Simulation summary

| Formula | Space group | System | Functional | Remark | Theoretical smallest direct gap [eV] | experiment |
|---|---|---|---|---|---|---|
| Cd3Zn2S3Se2 | Cm | - | DFT (PBE) | - | 1.007 | - |
| TlAlF4 | P4/mmm | uniaxial strain ∥ [001]: -1.5% | HSE06@PBE | - | 5.482 | - |
| AlInGa2O6 | P-3m1 | -1.5% biaxial strain in the (10-10) plane | DFT (PBE) | - | 2.173 | - |
| monoclinic HfO2 | - | - | HSE06@PBE | - | 5.902 | smallest direct gap 5.61 eV (monoclinic, powder, 300 K, diffuse reflectance) |
| rhombohedral PbZrO3 | R3m | - | hybrid DFT (HSE06) | - | 4.173 | - |
| Bi3InTe6 | - | atomically thin sheet | HSE06@PBE | - | 1.443 | - |
| Ag5PS4Cl2 | Amm2 | under biaxial strain of -1.6% in the (010) plane | HSE06@PBE | - | 2.827 | - |
| MoWO6 | P4mm | under biaxial strain of -1.2% in the (110) plane | HSE06@PBE | doubtful: the cells may differ in a second way, such as a distortion that only some of them made, so their differences needn't come from the stated change | 1.511 | - |
| Si2P2O | Cmc2_1 | under biaxial strain of +1% in the (001) plane | PBE+D4 | - | 1.520 | - |
| cubic BaZrO3 | Pm-3m | - | hybrid DFT (HSE06) | - | 4.919 | smallest direct gap 5.3 eV (cubic perovskite, Gamma-Gamma) |
| Al3P2As | Imm2 | uniaxial strain ∥ [001]: -1% | HSE06@PBE | - | 2.279 | - |
| Al2AsSb | R3m | +1.5% biaxial strain in the (0001) plane | GW (G0W0@PBE) | - | 1.256 | - |
| α-Ga2O3 | R-3c | +3% biaxial strain in the (0001) plane | GW (G0W0@PBE) | - | 3.850 | unstrained Ga2O3 (corundum, R-3c): smallest direct gap 5.32 eV |
| HfSeS | P3m1 | - | PBE+D3(BJ) | - | 1.526 | - |
| CdHgBr2I2 | P-4m2 | under biaxial strain of +1.5% in the (001) plane | HSE06@PBE | - | 2.115 | - |
| SnSiO4 | P21 | - | HSE06@PBE | - | 4.289 | - |